First-principles data

With r²SCAN, we obtain for rhombohedral In4AlP5 [R3m] a volume per atom of 24.6 Å3/atom. With AM05, we obtain for B2 CoGa [Pm-3m] (-2.4% uniaxial strain along [110]) a volume per atom of 11.4 Å3/atom. Measurements on unstrained CoGa (Pm-3m) find a volume of 11.92 Å³/atom (diffraction). With GGA-PBE, we obtain for hexagonal MgCuO2 [P-6m2] a theoretical density of 4.441 g/cc, an average nearest-neighbor distance ⟨dNN⟩ of 2.032 angstrom, an a-axis lattice constant of 3.519 angstrom, a unit cell dimension c of 4.178 angstrom and a mean distance between the copper site and the 4 closest atoms of 2.046 angstrom. Calculations on trigonal NbSiC2 [P3m1] (+1% biaxial strain in the (0001) plane) with r²SCAN yield an a-axis lattice constant of 3.256 angstrom, a unit cell dimension c of 10.86 angstrom, a theoretical density of 4.832 g/cc, an average nearest-neighbor distance ⟨dNN⟩ of 1.966 angstrom, a shortest bond length from C to its first coordination sphere of 1.869 angstrom and a longest center-to-vertex distance in the C coordination polyhedron of 2.179 angstrom. Calculations on CsVI3 [P63/mmc] (spins ferromagnetic) with GGA-PBEsol yield a magnetic moment of 0.60 Bohr magnetons per atom. Calculations on orthorhombic MgCdZn2O4 [Amm2] (-0.75% uniaxial strain along [010]) with r2SCAN+D3(BJ) yield a me* of 0.23 m_e. With HSE06@PBE, we obtain for rock-salt MgS [Fm-3m] (-1.5% biaxial strain in the (001) plane) a computed lowest direct band-gap energy E_dir of 4.848 eV. Calculations on WMoN2 [P-6m2] with PW91 yield a near-Fermi-level density of states (DOS, window half-width ≈ 0.2 eV) of 0.548 states/eV per atom and an average electron speed at the Fermi level of 6.128 10⁵ m/s. With rigid-ion Morse (force field), we obtain for monoclinic Sn2GeSiO8 [C2/m] a volume per atom of 10.4 Å3/atom. Calculations on PdSeO4 [C2/c] (+3.6% shear strain between [100] and [010]) with GGA-PBE yield a hole conductivity effective mass (directional harmonic mean) of 3.525 m_e, a strain energy of 1.412 meV/atom and a stress in shear of 0.731 GPa. With GGA-PBE, we obtain for monoclinic WMoO6 [P21/m] a me* of 0.59 m_e. Calculations on orthorhombic InGaAlAs3 [Pmm2] with GFN1-xTB (tight binding) yield a volume per atom of 23.6 Å3/atom.